antifluorite dimagnesium plumbide(1 1 1) surface, slab thickness = 4.0 Å by GGA-PBEsol → CBM depth below vacuum 3.54 eV
Al2PAs(11-20) surface in R3m, #160, slab thickness = 6.0 Å by GGA-PBE → CBM depth below vacuum 5.08 eV
WSSe in P-3m1, #164, two-dimensional (2D) nanosheet, N = 3 layers by HSE06@PBE (remark: doubtful) → CBM depth below vacuum 4.00 eV
HgZn2Se3(1 0 0) surface in Imm2, #44, slab thickness = 6.1 Å by HSE06@PBE → CBM depth below vacuum 3.83 eV
CuPt-ordered Ga2PAs(11-20) surface, slab thickness = 3.9 Å by r²SCAN → CBM depth below vacuum 3.65 eV
gold sesquioxide(0 1 0) surface in Fdd2, #43, slab thickness = 12.8 Å by GGA-PBEsol → CBM depth below vacuum 6.32 eV
diamond cubic elemental silicon(0 0 1) surface in Fd-3m, #227, d_slab = 9.6 Å, hydrogen termination by r²SCAN → CBM depth below vacuum 3.72 eV
M'-yttrium orthotantalate(0 1 0) surface, slab thickness = 5.5 Å by LDA → CBM depth below vacuum 3.24 eV
Al2CTe, thin film exposing the (11-20) face, with a thickness of about 7 Å, orientation given in the ordered crystal's own axes by LDA → CBM depth below vacuum 4.05 eV
Li5NCl2(11-20) surface in R-3m, #166, slab thickness = 3.6 Å by r2SCAN+D3(BJ) → CBM depth below vacuum 1.65 eV
α-cristobalite silicon(IV) oxide(1 0 0) surface in P4_12_12, #92, slab thickness = 10.1 Å by HSE06@PBE → CBM depth below vacuum 4.18 eV [experiment: SiO2 (amorphous): electron affinity = 0.9 eV (298 K)]
silver monochloride, thin film exposing the (110) face, ≈10-Å-thick layer by vdW-DF-cx → CBM depth below vacuum 4.38 eV
CaMgH4(1 0 0) surface in P2_1/m, #11, slab thickness = 17.3 Å by PBE+D4 → CBM depth below vacuum 3.34 eV
HfGeO4 in I41/a, (001) surface, 5.3 Å film by GGA-PBE → CBM depth below vacuum 4.13 eV
In2SeS in P3m1, #156, two-dimensional (2D) nanosheet, N = 2 layers by PBE+D3 (remark: doubtful) → CBM depth below vacuum 4.70 eV
Ge2Si3(0 0 1) surface in C2/m, #12, d_slab = 5.3 Å, hydrogen termination by PBE0@PBE → CBM depth below vacuum 2.40 eV
BiSbTe3 in R3m, sheet, 3 layers by PBE+D3(BJ) (remark: doubtful) → CBM depth below vacuum 4.33 eV
InGa2Al2P5(11-20) surface in R3m, #160, slab thickness = 7.8 Å by vdW-DF2 → CBM depth below vacuum 4.12 eV
ZrTiSeO5, two-dimensional (2D) nanosheet by HSEsol (remark: doubtful) → CBM depth below vacuum 5.52 eV
SnSi2 in I41/amd, (101) surface, 4.0 Å film, hydrogen-capped by GGA-PBE → CBM depth below vacuum 3.53 eV
In4Te3S, two-dimensional (2D) nanosheet by PBE+D3(BJ) (remark: doubtful) → CBM depth below vacuum 3.68 eV
Zn3SSeTe(0 1 0) surface in Cm, #8, slab thickness = 6.1 Å by LDA → CBM depth below vacuum 3.97 eV
potassium aluminium tetrafluoride(1 0 0) surface in I-4m2, #119, slab thickness = 7.3 Å by GGA-PBE → CBM depth below vacuum 2.70 eV
Mg2SnSiN4(1 0 0) surface in I-4, #82, slab thickness = 4.7 Å by PBE+D3 → CBM depth below vacuum 3.38 eV
InGa2AsSb2(11-20) surface in P3m1, #156, slab thickness = 8.8 Å by r²SCAN → CBM depth below vacuum 3.93 eV
TiRuO4(1 0 0) surface in Cmmm, #65, slab thickness = 6.5 Å by r2SCAN+D3(BJ) → CBM depth below vacuum 5.72 eV
TiCoBi(1 1 0) surface in F-43m, #216, slab thickness = 8.4 Å by LDA → CBM depth below vacuum 4.23 eV
Al3P2As(11-20) surface in P3m1, #156, slab thickness = 5.9 Å by GGA-PBEsol → CBM depth below vacuum 5.22 eV
MgCd3O4(0 1 0) surface in Cm, #8, slab thickness = 8.9 Å by r²SCAN → CBM depth below vacuum 4.67 eV
GaAl2N3(11-20) surface in P-3m1, #164, slab thickness = 5.8 Å by r²SCAN → CBM depth below vacuum 4.25 eV
rock-salt CaTe in Fm-3m, (110) surface, 20.0 Å film by r²SCAN → CBM depth below vacuum 2.84 eV [experiment: CaTe (Fm-3m): electron affinity = 3.53 eV (temperature dependence of conductivity and thermionic emission)]
GeSi3H, two-dimensional (2D) nanosheet by r²SCAN → CBM depth below vacuum 3.78 eV